First-principles data

Calculations on wurtzite cadmium(II) sulfide [P6₃mc] with GGA-PBE (remark: without LO-TO splitting) yield a highest zone-center phonon of 281 cm-1. As measured, CdS (F-43m) has a highest zone-centre phonon of 246 cm⁻¹ (film, 4.1 nm, 100 K, in situ resonant Raman).
With GGA-PBEsol, we obtain for CoTi [Pm3̄m] (in the unit cell of CoAl) (remark: without LO-TO splitting) a highest zone-center phonon of 285 cm-1.
With PET-MAD-S 1.6 (machine-learned potential), we obtain for Ba2Ag2CSe [P-6m2] (remark: without LO-TO splitting) a highest zone-center phonon of 199 cm-1.
Calculations on an ultrathin sheet of Bi₂SeTe₂ with GGA-PBEsol (remark: without LO-TO splitting) yield a highest zone-center phonon of 158 cm-1.
With PET-OMat-S (machine-learned potential), we obtain for fluorite-type strontium difluoride (under biaxial strain of +2% in the (110) plane, other dimensions fixed) (remark: without LO-TO splitting) a highest zone-center phonon of 258 cm-1. In the lab, unstrained SrF2 (fluorite, Fm-3m) shows a highest zone-centre phonon of 383 cm⁻¹ (300 K).
Calculations on Ru₄Ni₄Ge₃Si₅ [Pm] with MACE-MPA-0 (machine-learned potential) (remark: without LO-TO splitting) yield a highest zone-center phonon of 368 cm-1.
Calculations on hcp gold with GGA-PBE (remark: without LO-TO splitting) yield a highest zone-center phonon of 129 cm-1.
With DFT-LDA, we obtain for molybdenum monophosphide (MoP) [P6₃/mmc] (+2% (0001) biaxial strain) (remark: without LO-TO splitting) a highest zone-center phonon of 457 cm-1. When unstrained MoP (P-6m2) is measured, the highest zone-centre phonon is 409 cm⁻¹ (single crystal, Raman at room temperature).
With WC, we obtain for KCdSb [P4/nmm] (under biaxial strain of +3% in the (001) plane, other dimensions fixed) (remark: without LO-TO splitting) a highest zone-center phonon of 141 cm-1.
Calculations on carbon (C) [R3̄m] (-1% (0001) biaxial strain) with rev-vdW-DF2 (remark: without LO-TO splitting) yield a highest zone-center phonon of 1637 cm-1. In experiments on unstrained C (diamond, Fd-3m), the highest zone-centre phonon is 1331 cm⁻¹ (Raman).
Calculations on LiMgAs [P4/nmm] with GGA-PBEsol (remark: without LO-TO splitting) yield a highest zone-center phonon of 421 cm-1.
Calculations on WC-type molybdenum mononitride [P6̄m2] with GGA-PBE (remark: without LO-TO splitting) yield a highest zone-center phonon of 484 cm-1.
Calculations on Zr4Al2CN [P-3m1] with GGA-PBEsol (remark: without LO-TO splitting) yield a highest zone-center phonon of 588 cm-1.
Calculations on CuGaTi₂S₆ [P4/mmm] with MACE-MPA-0 (machine-learned potential) (remark: without LO-TO splitting) yield a highest zone-center phonon of 379 cm-1.
Calculations on wurtzite indium monoarsenide with PET-OMAD-S (machine-learned potential) (remark: without LO-TO splitting) yield a highest zone-center phonon of 209 cm-1. When InAs (P63mc) is measured, the highest zone-centre phonon is 217.2 cm⁻¹ (nanostructure, 78 K, Raman scattering).
Calculations on 4H-ZnSe [P63mc] with GGA-PBEsol (remark: without LO-TO splitting) yield a highest zone-center phonon of 235 cm-1. Experimentally, ZnSe (zinc blende, F-43m) has a highest zone-centre phonon of 205 cm⁻¹ (powder, 300 K, Raman scattering).
With EAM (force field), we obtain for Co₄FePt₃ [I4/mmm] (remark: without LO-TO splitting) a highest zone-center phonon of 261 cm-1.
With GGA-PBEsol, we obtain for an ultrathin sheet of SnSiSSe₃ (remark: without LO-TO splitting) a highest zone-center phonon of 422 cm-1.
With DFT-LDA, we obtain for 2H-tungsten(IV) selenide (at 6 gigapascals) (remark: without LO-TO splitting) a highest zone-center phonon of 321 cm-1. Experimentally, WSe2 (P63/mmc) at ambient pressure has a highest zone-centre phonon of 310 cm⁻¹ (resonant Raman scattering).
Calculations on ordered HgS₀.₅Se₀.₅ [P3m1] (under biaxial strain of -3% in the (0001) plane, other dimensions fixed) with SevenNet-0 (machine-learned potential) (remark: without LO-TO splitting) yield a highest zone-center phonon of 249 cm-1.
Calculations on Hf3As4 [I-43d] with PET-OMat-S (machine-learned potential) (remark: without LO-TO splitting) yield a highest zone-center phonon of 198 cm-1.
Calculations on Mg2GeSiO6 [R3] with r²SCAN (remark: without LO-TO splitting) yield a highest zone-center phonon of 755 cm-1.
With PBE+D4, we obtain for cuprite (dicopper oxide) (remark: without LO-TO splitting) a highest zone-center phonon of 641 cm-1. Experimentally, Cu2O (Pn-3m) has a highest zone-centre phonon of 79 meV (Γ4- (Γ15-) mode).
Calculations on 1T-hafnium(IV) sulfide [P3̄m1] (-2.4% (0001) biaxial strain) with PBE+D3(BJ) (remark: without LO-TO splitting) yield a highest zone-center phonon of 346 cm-1. When unstrained HfS2 (P-3m1) is measured, the highest zone-centre phonon is 336 cm⁻¹ (single crystal, Raman scattering).
With GGA-PBEsol, we obtain for Zr₅Al₂C₃ [R3̄m] (remark: without LO-TO splitting) a highest zone-center phonon of 602 cm-1.
With r²SCAN+rVV10, we obtain for ScSbSe₂Te [R3m] (remark: without LO-TO splitting) a highest zone-center phonon of 260 cm-1.
Calculations on TiNbSi₄ [F222] with SevenNet-l3i5 (machine-learned potential) (remark: without LO-TO splitting) yield a highest zone-center phonon of 433 cm-1.
Calculations on Ge3Si [P-4m2] (-0.75% uniaxial strain along [100]) with GGA-PBE (remark: without LO-TO splitting) yield a highest zone-center phonon of 387 cm-1.
Calculations on Mg₂C₂O₃Te₃ [C2] with GGA-PBE (remark: without LO-TO splitting) yield a highest zone-center phonon of 1665 cm-1.
Calculations on tetragonal hafnium dioxide with PET-OMAD-S (machine-learned potential) (remark: without LO-TO splitting) yield a highest zone-center phonon of 654 cm-1. Measurements on HfO2 (P21/c) find a highest zone-centre phonon of 773 cm⁻¹ (Raman scattering).
Calculations on Cd₄SSe₂Te [P3m1] (-2% (0001) biaxial strain) with Stillinger-Weber (force field) (remark: without LO-TO splitting) yield a highest zone-center phonon of 361 cm-1.
Calculations on lithium nitrate (LiNO₃) [R3̄c] (under uniaxial strain of +2.25% in the [112̄0] direction) with GGA-PBEsol (remark: without LO-TO splitting) yield a highest zone-center phonon of 1409 cm-1. Measurements on unstrained LiNO3 (R-3c) find a highest zone-centre phonon of 1385 cm⁻¹ (single crystal, polarized Raman spectroscopy).